1. ordered Hg0.2Cd0.8Se (I-4): DFT-PBEsol elastic stiffness coefficient c33 63.44 GPa, elastic stiffness coefficient c44 22.28 GPa, Voigt-Reuss-Hill Poisson ratio ν_VRH 0.368, vL (polycrystal) 3.442 km s⁻¹, isotropic aggregate VS 1.574 km s⁻¹, Debye temperature from elastic constants 173.2 K
2. UBi2O6 (P-3m1), biaxially strained by +2% in the (0001) plane: mTASK calculated Eg^dir 2.313 eV
3. HfZr2Pt4Ge2Si2 (Immm): DFT-PBEsol ΔHf -0.96 eV/atom
4. InGaAl8As4Sb6 (Pm): DFT-r2SCAN calculated band-gap energy 0.37 eV
5. C26H34N4 (P-1), at a pressure of 2 GPa: GAM me* 2.17 mₑ
6. HgTlAsSe (R3m): PET-OMAD-S (machine-learned potential) softest optical mode frequency at q = 0 (negative if unstable) 24.81 1/cm
7. MgNiGa5 (P4/mmm): PBEsol+DMFT largest paramagnetic-state d-shell local moment at long times 0.038 μ_B, maximum short-time (τ = 0) d-shell moment 0.971 μ_B, quasiparticle mass renormalisation 1.053
8. Rh4Zn3P (I4/mmm): PET-MAD-S 1.6 (machine-learned potential) bulk modulus B 185 GPa
9. Cs2InH5 (P4/mmm): DFT-r2SCAN ΔHf -0.17 eV/atom
10. CsAgBr2I (I4/mmm): DFT-PBEsol atomic volume 32.8 Å³ per atom
11. Nb7Ge (I4/mmm), -3% [110] uniaxial strain: SOGGA calculated band-gap energy 0.00 eV
12. dolomite-type MgCdC2O6, -3% [11-20] uniaxial strain: HSE06+BSE lowest direct exciton binding energy 1.984 eV, photon energy of the first optically allowed exciton resonance 5.627 eV, n(589 nm) with excitonic effects 1.809
13. rhombohedral perovskite BiAlO3, +1% biaxial (11-20) strain at constant perpendicular cell length: DFT-PBEsol calculated Eg^dir 2.930 eV
14. La (Im-3m): DFT-r2SCAN (remark: doubtful: the cell is unstable against strain in DFT) elastic stiffness coefficient c11 -17.75 GPa, elastic stiffness coefficient c12 46.46 GPa, elastic stiffness coefficient c44 2.73 GPa; vs experiment: C44 10 GPa (bcc, bcc phase, stabilised by temperature)
15. CoNiAgAl3 (I4/mmm), 80% unlike-species pairs, I4/mmm ordering: PET-OMat-S (machine-learned potential) total energy with respect to the I4/mmm configuration with 100% unlike-atom pairs -6.471 meV atom⁻¹
16. Ga4Sb4P5As3 (Pmm2), using the Ga4Al4P5As3 cell parameters: DFT-r2SCAN density of electronic states g(E) within roughly 0.4 eV on either side of the Fermi level 0.382 states/eV per atom
17. MnV5B8 (C2): DFT-HSE06 density of electronic states g(E) within roughly 0.4 eV on either side of the Fermi level 0.239 states/eV per atom, spin polarisation near the Fermi level -0.07 %, max. atomic spin moment ms 3.019 μ_B
18. HfMnAu6 (C2/m): optB88-vdW density of electronic states g(E) within roughly 0.2 eV on either side of the Fermi level 0.431 states/eV per atom, spin polarisation near the Fermi level -17.45 %, max. atomic spin moment ms 3.938 μ_B
19. EuCu2Al (R-3m): SevenNet-l3i5 (machine-learned potential) elastic stiffness coefficient c44 21.64 GPa, Voigt-Reuss-Hill Poisson ratio ν_VRH 0.301, vL (polycrystal) 3.884 km s⁻¹, isotropic aggregate VS 2.073 km s⁻¹, Debye temperature from elastic constants 255.0 K
20. ilmenite-type ZnTiO3 (R-3), +1% uniaxial strain along [0001], other dimensions held: DFT-r2SCAN (remark: doubtful) me* 3.13 mₑ
21. NaAlSe2 (I-42d), on the lattice of AgAlSe2: DFT-HSE06 calculated band-gap energy 4.22 eV
22. C9H3Cl2NO2S (C2/c), at a pressure of 1.5 GPa: rVV10 atomic volume 11.8 Å³ per atom; vs experiment: C9H3Cl2NO2S (C2/c) at ambient pressure: volume 13.11 Å³/atom (120 K, diffraction)
23. Se (R-3m), at a pressure of 2 GPa: r²SCAN+D3(BJ) atomic volume 24.4 Å³ per atom; vs experiment: Se (P21/c) at ambient pressure: volume 28.47 Å³/atom (173 K, diffraction)
24. Mn2Ag3Al (P4mm): mBEEF magnetic moment per atom 1.28 Bohr magnetons per atom
25. CdHgSeTe (R3m): DFT-HSE06 atomic volume 32.3 Å³ per atom
26. Mg3LiHg2 (P4/mmm): MN12-SX calculated band-gap energy 0.00 eV
27. Zn3PrBi2 (P-3m1), biaxially strained by +3.6% in the (0001) plane: PET-OMat-S (machine-learned potential) strain energy per atom 9.218 meV atom⁻¹, mean in-plane stress σ∥ (positive = tensile) 1.620 GPa
28. Zn4SiGe3O12 (Cm), +3% biaxial strain in the (010) plane: DFT-PBEsol strain energy per atom 5.658 meV atom⁻¹, mean in-plane stress σ∥ (positive = tensile) 2.231 GPa
29. paramontroseite VO2 (Pnma), biaxially strained by -2.4% in the (010) plane: DFT-r2SCAN lattice constant a 9.058 Å, unit cell dimension b 2.851 Å, cell length c 4.693 Å, D_calc 4.546 g/cm³, nearest-neighbor distance averaged over all atoms 1.830 Å, shortest O–neighbor distance in the first coordination shell 1.811 Å; vs experiment: VO2 (Pnma): a = 9.446 Å (quoted from Muller and Joubert, on the paper's own axes); unstrained VO2 (paramontroseite, orthorhombic, Pnma): density 4 g/cm³
30. ZnTa2O6 (C2), +2.4% biaxial (001) strain at constant perpendicular cell length: DFT-r2SCAN nearest-neighbor distance averaged over all atoms 1.894 Å, shortest O–neighbor distance in the first coordination shell 1.803 Å, maximum first-shell bond length around oxygen 2.174 Å
31. K2AcBiTe4 (P2/m): PET-MAD-S 1.6 (machine-learned potential) G_VRH 14.19 GPa, Hill Young's modulus EH 35.70 GPa, Voigt-Reuss-Hill Poisson ratio ν_VRH 0.258, vL (polycrystal) 2.832 km s⁻¹, isotropic aggregate VS 1.618 km s⁻¹, Debye temperature from elastic constants 157.5 K
32. 15R-ZnS (R3m), +1.5% [0001] uniaxial strain: vdW-DF-C09 me* 0.16 mₑ; vs experiment: unstrained ZnS (phase not stated): electron mass 0.28 m_e (300 K)